Computed values

When AlB5N6 (P-62m) is calculated with PBE+D3(BJ), the mean electron effective mass is 1.00 electron masses.
We ran SevenNet-0 (machine-learned potential) on SnSrTi$_2$O$_6$ (Fm$\bar{3}$m) and found that its longitudinal speed of sound in a polycrystal is 7.293 km/s, its transverse speed of sound in a polycrystal is 4.064 km/s and its elastic Debye temperature is 583.8 K.
When TiSiC$_2$ (P3m1) is calculated with rSCAN, the mean electron effective mass is 0.75 electron masses.
We ran PW91 on Pb$_2$LaBiO$_6$ (P4/mmm) and found that its density of states within about 0.2 eV of the Fermi level is 0.245 states/eV per atom.
We ran revPBE on a freestanding sheet of ZrSnSe$_4$ and found that its density of states within about 0.2 eV of the Fermi level is 0.199 states/eV per atom.
We ran LAK on SnSi4C5 (R3m) (+1.5% biaxial strain in the (0001) plane) and found that its mean electron effective mass is 0.38 electron masses.
Experimentally, GaTe0.5Se0.5 (alloy, monoclinic, C2/m) has a band gap of 1.8 eV (nanostructure, photoluminescence). When ordered GaTe$_{0.5}$Se$_{0.5}$ (P3m1) (pressurized to 6 GPa) is calculated with DFT (LDA) (remark: doubtful: the gap is so narrow that the bands may be crossed or inverted), the theoretical smallest direct gap is 0.335 eV.
We ran DFT (PBEsol) on a freestanding sheet of SbAsSeTe$_2$ (with the lattice vectors of SbScSeTe$_2$) and found that its ionization potential is 4.95 eV.
When Zr$_3$V$_2$N$_5$ (Immm) is calculated with LAK, the density of states within about 0.2 eV of the Fermi level is 0.370 states/eV per atom, the spin polarisation near the Fermi level is 45.28 % and the largest spin moment on one atom is 2.088 μB.
We ran PBE+D3(BJ) on gray As (R$\bar{3}$m) (+1.2% strain applied along the [1$\bar{1}$00] axis) and found that its lowest optical phonon at the zone centre (negative if imaginary) is 152.4 cm⁻¹.
We ran MACE-MPA-0 (machine-learned potential) on Ni$_5$CuSb$_2$ (Amm2) and found that its formation energy is -0.11 eV per atom.
When BP (P$\bar{6}$m2) ((0001) biaxial strain, ε = -2%) is calculated with GFN1-xTB (tight binding), the lowest optical phonon at the zone centre (negative if imaginary) is -301.0 cm⁻¹.